Computed values

crystal & space group & system & experiment & functional & calculated minimum direct band gap [eV] \\
\hline
BaCdSbF & P4/nmm & (100) slab, film thickness 4.6 Å & - & HSE06@PBE & 1.173 \\
orthorhombic PdS2 & Pbca & sheet, 4 layers & - & rev-vdW-DF2 & 0.904 \\
MoSSe & Cm & ultrathin sheet, 1L & - & HSE06@PBE & 2.005 \\
BiSbTe$_{3}$ & P2$_{1}$/m & ultrathin sheet, 1L & - & RPBE+D3 & 1.071 \\
antifluorite magnesium silicide & - & (110) slab, film thickness 11.2 Å & bulk Mg2Si (antifluorite, Fm-3m): smallest direct gap = 2.27 eV (E0 transition at k = 0, tentative assignment, electroreflectance) & HSE06 hybrid DFT & 0.950 \\
sodium tantalate & R3c & (11$\bar{2}$0) slab, film thickness 5.5 Å & bulk NaTaO3 (orthorhombic, Pnma): band gap = 4.1 eV (direct) & DFT (PBEsol) & 3.959 \\
zinc-blende aluminum nitride & - & (110) slab, film thickness 10.9 Å & AlN (F-43m): smallest direct gap = 5.93 eV (film, spectroscopic ellipsometry) & DFT-LDA & 2.618 \\
wurtzite cadmium telluride & P6$_{3}$mc & - & CdTe (P63mc): band gap = 1.47 eV (film, UV-Vis absorption) & PBE0@PBE & 2.025 \\
NaBiS2 & R-3m & (11-20) surface, 4.0 Å film & NaBiS2 (alloy, Fm-3m): band gap = 1.4 eV (nanostructure, optical absorption) & DFT (PBEsol) & 2.540 \\
Sb$_{4}$SeTe$_{5}$ & Cm & ultrathin sheet, 2-layer slab & - & PBE0@PBE & 1.040 \\
K$_{2}$ClBr & R$\bar{3}$m & (11$\bar{2}$0) slab, film thickness 9.0 Å & - & HSE06@PBE & 5.225 \\
ZrGe$_{2}$SiO$_{8}$ & Cmmm & - & - & r2SCAN meta-GGA & 2.866 \\
3R-tungsten disulfide & - & - & smallest direct gap = 2.06 eV (3R, 77 K, A exciton transition energy, exciton binding not added) & GLLB-SC & 2.269 \\
double perovskite barium yttrium tantalate & Fm$\bar{3}$m & (110) slab, film thickness 6.0 Å & bulk Ba2YTaO6 (Fm-3m): band gap = 4.6 eV (powder, diffuse reflectance) & DFT (PBE) & 2.122 \\
tetragonal strontium titanate & I4/mcm & (100) slab, film thickness 8.3 Å & bulk SrTiO3 (perovskite, I4/mcm): band gap = 3.26 eV (single crystal, 3 K, optical absorption) & r2SCAN meta-GGA & 2.759 \\
rock-salt magnesium sulfide & - & (001) slab, film thickness 10.4 Å & - & HSE06@PBE & 4.343 \\
silver thiophosphate & Pmn2$_{1}$ & (100) slab, film thickness 7.5 Å & bulk Ag3PS4 (Pmn21): band gap = 2.43 eV (powder, diffuse reflectance) & HSE06@PBE & 3.302 \\
zinc-blende aluminum arsenide & F$\bar{4}$3m & (110) slab, film thickness 4.1 Å & bulk AlAs (F-43m): smallest direct gap = 3.0 eV (298 K) & HSEsol & 2.818 \\
SnGeS2 & Pmc21 & sheet, 4 layers & - & DFT-LDA & 0.658 \\
tetragonal TlSe & I4/mcm & (101) surface, 8.1 Å film & bulk TlSe (I4/mcm): smallest direct gap = 1.05 eV (along c, polarised optical measurement) & DFT (PBE) & 1.126 \\
ε-gallium selenide & - & ultrathin sheet, 1L & bulk GaSe (ε, P-6m2): smallest direct gap = 2.03 eV (single crystal, 300 K, from excitonic lineshape fit to absorption edge, E perpendicular to c, optical absorption) & PBE+D3(BJ) & 2.143 \\
SnGeSSe & Pm & ultrathin sheet, 1L & - & HSE06 hybrid DFT & 1.947 \\
diamond cubic silicon & - & (111) slab, film thickness: 6.3 Å, termination: H & bulk Si (diamond, Fd-3m): smallest direct gap = 3.4 eV (approximate) & HSE06 hybrid DFT & 2.758 \\
YTaO4 & I-4m2 & - & YTaO4 (C2/c): optical gap = 5.0 eV (single crystal, absorption edge from Tauc plots of polarized transmittance) & HSE06 hybrid DFT & 4.439 \\